Ti2PtAg intermetallic (P4/mmm) | EAM (force field) | cell volume per atom: 16.8 Å³/atom
YPtPdIn intermetallic (F-43m) | BEEF-vdW (remark: without LO-TO splitting) | ω_max(Γ): 166 1/cm
Zr4RuCu (Cmmm) | HSE06 | lowest optical phonon frequency at Γ (imaginary shown as negative): 108.4 1/cm
Bi4Se3 (R-3m) | PBEsol | Voigt–Reuss–Hill shear modulus: 20.88 GPa | Hill-averaged Young's modulus: 53.82 GPa | second-order elastic constant C11: 79.87 GPa | second-order elastic constant C12: 31.50 GPa | second-order elastic constant C13: 31.02 GPa | second-order elastic constant C33: 47.88 GPa
SiGe (P4322), +2.4% uniaxial strain along [001] | HSE06 | calculated E_gap: 0.95 eV; vs experimental value: Si0.5Ge0.5 (alloy, amorphous): optical gap = 1.45 eV (film, hydrogenated a-Si,Ge:H, about 50 at.% Ge, glow discharge, Tauc plot)
L12 CoPt3, -1.5% biaxial strain in the (001) plane | PET-OMat-S (machine-learned potential) | cell volume per atom: 14.5 Å³/atom; vs experimental value: unstrained CoPt3 (Pm-3m): volume = 14.06 Å³/atom (diffraction)
HInRbSb (P3m1) | WC | cell volume per atom: 29.0 Å³/atom
Au2Al intermetallic (C2/m) | r2SCAN (remark: without LO-TO splitting) | ω_max(Γ): 301 1/cm
Ca2Co3Ag (R-3m) | WC | DOS near E_F (about ±0.2 eV): 0.807 states/eV per atom | spin polarization near E_F: -54.96 % | maximum spin magnetic moment on a single atom: 1.439 μ_B
Cr3Co6InGa2 intermetallic (Immm) | SevenNet-0 (machine-learned potential) | transverse sound velocity v_t of the polycrystalline aggregate: 1.833 km/s | Θ_D (elastic): 268.9 K
ordered K0.5Li2.5Bi (P3m1) | HSE06 (remark: without LO-TO splitting) | ω_max(Γ): 427 1/cm
rock-salt VC (Fm-3m) | PBEsol+DMFT | long-time d-shell moment in the paramagnet (maximum over sites): 0.108 μ_B | maximum equal-time d-shell moment: 1.723 μ_B | quasiparticle mass enhancement 1/Z: 1.184
thallium gallium aluminum arsenide (TlGa3Al2As6) (P3m1) | GFN1-xTB (tight binding) | compression modulus: 52 GPa
calcium titanium sulfide (Ca6TiS8) (Fm-3m) | PBEsol | lowest optical phonon frequency at Γ (imaginary shown as negative): 102.6 1/cm | ε_∞ (isotropic average): 5.843 | n_∞ (orientational average): 2.417 | optical anisotropy Δn (n_e − n_o): 0.000
ordered Ga0.5Al0.5As0.5Sb0.5 (P3m1), at 2 GPa | r2SCAN | average κ_L at room temperature: 37.18 W/m-K | κ_L perpendicular to c at room temperature: 41.27 W/m-K | κ_ph ∥ c at room temperature: 29.00 W/m-K | Tr(κ_L)/3 at room temperature with zero isotopic mass variance: 38.04 W/m-K
TiTa4Mo intermetallic (C2/m), -1.5% uniaxial strain along [100] | AM05 | calculated E_gap: 0.00 eV